Calculated properties

tetragonal Ca4ZnO5 (I4); HSE06; calculated band gap: 4.95 eV
tetragonal Ti3PdZn2 (P4mm); r²SCAN+rVV10; calculated band gap: 0.00 eV
half-Heusler lithium zinc phosphide; HSE06; calculated band gap: 1.88 eV; vs expt.: band gap = 2.04 eV (optical measurement at room temperature)
Mn3NiP2 (Pmc21); r²SCAN; calculated band gap: 0.00 eV
triclinic Sr24Hf6O35S (P1); HSE06; calculated band gap: 4.80 eV
orthorhombic Lu2Cu2O5 (Pna21); HSE06; calculated band gap: 3.62 eV
monoclinic Sc3Bi2Te (C2/m); r²SCAN; calculated band gap: 0.00 eV
orthorhombic Nb16Mo8Cr8H (Amm2), spin polarization neglected; r²SCAN; calculated band gap: 0.00 eV
orthorhombic RbTaB2O6 (Pmn21); HSE06+D3; calculated band gap: 5.23 eV
MgZn4S5 (Cmc21); DD-r²SCANH with spin-orbit coupling; calculated band gap: 4.33 eV
AgCdInS3 (C222); HSE06; calculated band gap: 1.51 eV
trigonal BaCu2GeS4 (P3121); HSE06; calculated band gap: 2.37 eV; vs expt.: band gap = 2.47 eV (powder)
monoclinic In2Te2S3 (Cm), spin polarization neglected; r²SCAN; calculated band gap: 1.56 eV
Li2TiO3 (C2/c); HSE06; calculated band gap: 4.14 eV
MnOCl (P21/m); HSE06; calculated band gap: 2.28 eV
orthorhombic potassium calcium chloride; HSE06; calculated band gap: 7.10 eV
Co8NbRh15S32 (Cm); r²SCAN; calculated band gap: 0.00 eV
monoclinic LaSbOSe2 (P21/m), start: HSE06; GW (G0W0 from HSE06); calculated band gap: 0.40 eV; vs expt.: LaSbOSe2 (P4/nmm): band gap = 1.0 eV (powder, diffuse reflectance)
rhombohedral V12Mo24AlC24 (R-3), spin polarization neglected; r²SCAN; calculated band gap: 0.00 eV
monoclinic Mg3WO6 (P21/c); an optimally tuned hybrid with spin-orbit coupling; calculated band gap: 5.39 eV
orthorhombic Ce3As2S (Immm); r²SCAN; calculated band gap: 0.00 eV
rhombohedral Sc8Ti9WB36 (R-3m); r²SCAN; calculated band gap: 0.00 eV
2H-LiNbS2 (P63/mmc); HSE06; calculated band gap: 1.14 eV
orthorhombic Zn2SnSiN4 (Pmn21); DD-r²SCANH with spin-orbit coupling; calculated band gap: 2.96 eV